compound, symmetry, system, method, remark, result, measured
RbZn7Sc15HfO32, Cm, -, r2SCANh, -, calculated band gap 4.88 eV, -
RbSr2Y2Ge2O8(AsO4), I41/acd, -, DFT-HSE06, -, formation energy -2.54 eV/atom, -
Cs3NaPt2Te6, C2/m, -, DFT-HSE06, -, calculated least direct gap 1.29 eV; calculated band gap with spin-orbit coupling 0.67 eV, -
Bi3InSe6, R3m, -, HSE06+D3, -, calculated band gap 0.77 eV, "Bi1.5In0.5Se3 (alloy, R-3m): band gap = 0.6 eV (film, optical)"
BaMg3(PO4)2(SO4), P-3, -, r2SCAN+rVV10, -, formation energy -2.70 eV/atom, -
Rb5Ba3WSb3O16, P1, -, DFT-r2SCAN, -, density 4.95 g/cm³; energy above competing phases 26 meV/atom; cohesive energy 4.69 eV/atom, -
La3AsTe3, P213, -, DFT-HSE06, -, calculated least direct gap 1.32 eV, -
La4SiTe3, Cmmm, -, DFT-r2SCAN, -, density 5.97 g/cm³; energy above competing phases 4 meV/atom; cohesive energy 5.05 eV/atom; states at Fermi level 0.44 per eV per atom, -
HgZr3N2, P63/mmc, -, DFT-r2SCAN, -, magnetic moment 0.00 μB/atom, -
Ga2Te3, Cc, -, r2SCAN+rVV10, -, bulk modulus 31 GPa, -
HeLu12N6, P-6m2, -, DFT-r2SCAN, -, density 10.84 g/cm³; cohesive energy 5.40 eV/atom; states at Fermi level 0.315 per eV per atom, -
TlCu6Pd25S14, Cm, -, DFT-r2SCAN, -, volume 15.6 Å³/atom, -
Hf2ZrC2N, P4/nmm, -, DFT-r2SCAN, -, volume 12.4 Å³/atom, -
GdCuGe24Si32P5H, P1, -, DFT-r2SCAN, -, volume 20.8 Å³/atom, -
NdAgCl4, P3, (20-21) surface, r2SCAN+rVV10, -, surface energy 0.51 J/m2, -
VTcSi4, Cmmm, (111) surface, DFT-r2SCAN, -, surface energy 2.18 J/m2, -
Li2RhSb, F-43m, -, DFT-HSE06, -, calculated band gap 0.00 eV, -
PbO (plumbous oxide), Aem2, -, r2SCAN+rVV10, -, shear modulus 15 GPa; Young's modulus 38 GPa, -
Sc2SbSe, R-3m, -, DFT-PBEsol, -, formation energy -1.33 eV/atom, -
KBa3Cu8S8, Pm, (001) surface, the study of adsorption in HSE06+D4 (starting from r2SCAN's structures), -, adsorption energy of H by HSE06+D4 0.62 eV; adsorption energy of CH3 by HSE06+D4 1.40 eV; adsorption energy of H less that of CH3 by HSE06+D4 -0.78 eV, -
Sc2Be17, R-3m, -, DFT-r2SCAN, -, shear modulus 137 GPa; Young's modulus 295 GPa, -
Tl2CdTe4, I-4, (110) surface, r2SCAN+rVV10, -, surface energy 0.36 J/m2, -
NaLiLa4Co2O12, P21/c, -, DFT-r2SCAN, -, bulk modulus 110 GPa, -
TiNb3SiS4, I4/mcm, -, DFT-r2SCAN, the magnetic order is undecided, largest atomic moment 0.19 μB; magnetisation 0.03 T; size of the spin polarisation at Fermi level 44 %, -
KInTe2, I4/mcm, -, r2SCAN+rVV10, -, density 5.01 g/cm³; cohesive energy 3.03 eV/atom, -
Lu2FeIr5B2, P4/mbm, (110) surface, DFT-r2SCAN, -, surface energy 2.43 J/m2, -
Ag4PbBi2CdCr16O56, I4, -, DFT-r2SCAN, -, calculated band gap 0.75 eV, -
TmAgSe2, Pnma, -, a search for surface states (r2SCAN), may differ on a face or cut of like energy; 4f levels left out, calculated part of the gap that surface states fill 0.05 eV; calculated reach of filled surface states into the gap 0.05 eV; calculated reach of empty surface states into the gap 0.00 eV, -
Cu3Ge2Nb2O12, Pn-3, -, r2SCAN+U, -, calculated least direct gap 2.22 eV; calculated band gap with spin-orbit coupling 2.22 eV, -
Tl2ScSbSe4, R-3m, -, r2SCAN+rVV10, -, magnetic moment 0.00 μB/atom, -
Sn2Ta2O7, P21/c, -, DFT-r2SCAN, -, formation energy -2.42 eV/atom, -
Ru3Zn, P21/m, -, DFT-r2SCAN, -, density 11.28 g/cm³; energy above competing phases 128 meV/atom; cohesive energy 5.01 eV/atom; states at Fermi level 0.93 per eV per atom, -